Simulation summary

Calculations on AgCu2AsS4 (I-42m) with HSE06 yield a calculated band gap of 1.20 eV. Calculations on PtLa2Ge3 (P6/mmm) with r²SCAN yield a density of 8.25 g/cm³, an energy above competing phases of -28 meV/atom, a cohesive energy of 5.25 eV/atom and a states at Fermi level of 0.41 per eV per atom. Calculations on Mg2Si2As3P (C2) with HSE06 yield a calculated least direct gap of 1.83 eV. With r²SCAN, we obtain for c-zirconia a bulk modulus of 257 GPa. Measurements on ZrO2 (cubic, Fm-3m) find a bulk modulus of 239 GPa (film, nanostructure, nanocrystalline, 5-10 nm grains, stabilizer-free, derived from indentation, nanoindentation). Calculations on Fe4P3O12 (Cc) with r2SCAN+U yield a formation energy of -2.16 eV/atom. With r²SCAN, we obtain for the (1 1 3) Cd4PtPd15 surface (P4/mmm) a work function of 4.82 eV. Calculations on BaCa2Sb2 (P-3m1) with AFQMC on the volume (against r2SCAN+rVV10) yield a correction by AFQMC to the volume of -0.3 %. With r²SCAN, we obtain for AlNiHo (P-62m) (remark: 4f moments left out) a magnetic moment of 0.00 μB/atom. With HSE06, we obtain for V4Sr4O11 (C2/m) a formation energy of -2.85 eV/atom. Calculations on Li4Ca2MgSi2N6 (C2/m) with diffusion Monte Carlo on cohesion (with LDA's fixed nodes) yield a cohesive energy by diffusion Monte Carlo of 4.45 eV per atom. Calculations on InTi2C MAX phase with r²SCAN yield a magnetic moment of 0.00 μB/atom. Calculations on the (0 0 1) antimony thiophosphate surface (P-1) with r2SCAN+rVV10 yield a surface energy of 0.12 J/m2. With r²SCAN, we obtain for TaFeMn2O6 (Pc) a density of 6.86 g/cm³ and a cohesive energy of 5.88 eV/atom. With r2SCAN+rVV10, we obtain for the (0 1 2) monoclinic potassium hexabromotellurate surface (P2_1/c) a surface energy of 0.22 J/m2. With PBEsol, we obtain for CrNbGe (P-62m) a shear modulus of 105 GPa and a Young's modulus of 272 GPa. With the RPA on a reaction (on r2SCAN's orbitals), we obtain for Nb3TiO6 (R-3) a mean voltage with Li down to 0.05 V by the RPA of 0.88 V. With r²SCAN, we obtain for TiZrC (Pmmn) a shear modulus of 45 GPa and a Young's modulus of 121 GPa. With r²SCAN, we obtain for Ga3Au4Ca2 (C2/m) a density of 10.08 g/cm³, an energy above competing phases of 78 meV/atom, a cohesive energy of 3.48 eV/atom and a states at Fermi level of 0.42 per eV per atom. With r²SCAN, we obtain for hexagonal TcBaO3 a formation energy of -2.43 eV/atom. Calculations on Be4Pt5Ti (P4/mmm) with r²SCAN yield a density of 14.54 g/cm³, an energy above competing phases of -1 meV/atom, a cohesive energy of 5.67 eV/atom and a states at Fermi level of 0.22 per eV per atom. Calculations on Fe6Ge5 (C2/m) with r²SCAN yield a density of 8.00 g/cm³, an energy above competing phases of 103 meV/atom, a cohesive energy of 4.26 eV/atom and a states at Fermi level of 0.42 per eV per atom. With r²SCAN, we obtain for Pd8Co (I4/mmm) a density of 11.48 g/cm³, an energy above competing phases of -12 meV/atom, a cohesive energy of 4.19 eV/atom and a states at Fermi level of 0.97 per eV per atom. Calculations on RuTc (P-6m2) with r²SCAN yield a volume of 13.8 Å³/atom. With r²SCAN, we obtain for V2CaO4 (I4_1/a) a density of 4.28 g/cm³ and a cohesive energy of 6.06 eV/atom. Calculations on Ga2TaHf3 (Fmm2) with r²SCAN yield a formation energy of -0.44 eV/atom. Calculations on wurtz-stannite SnMnAg2S4 with r²SCAN yield a density of 4.55 g/cm³, an energy above competing phases of 5 meV/atom and a cohesive energy of 3.53 eV/atom. As measured, it has a density of 4.574 g/cm³ (agmantinite, orthorhombic, calculated from X-ray cell). Calculations on the (1 1 1) Heusler AlAu2Sc surface with LDA yield a surface energy of 1.48 J/m2. Calculations on Rh5NiTi2 (Pbam) with r²SCAN yield a formation energy of -0.64 eV/atom. Calculations on Ruddlesden–Popper Ti3Sr4O10 with HSE06 yield a calculated least direct gap of 3.71 eV and a calculated band gap with spin-orbit coupling of 3.36 eV. Measurements on Ti3Sr4O10 (I4/mmm) find a band gap of 3.39 eV (film, 49.3 nm, in the basal plane, ellipsometry and reflectivity). Calculations on SrCa2P2 (P-3m1) with derived from diffusion Monte Carlo on cohesion (with LDA's fixed nodes) and from the RPA on formation and cohesion (on r2SCAN's orbitals) yield a shortfall of the RPA's cohesive energy of 0.19 eV per atom. With r2SCAN+rVV10, we obtain for BaAg2S2 (P-3m1) a formation energy of -1.05 eV/atom. With r²SCAN, we obtain for the (0 1 1) Ti6Ge5 surface (Ibam) a surface energy of 1.69 J/m2.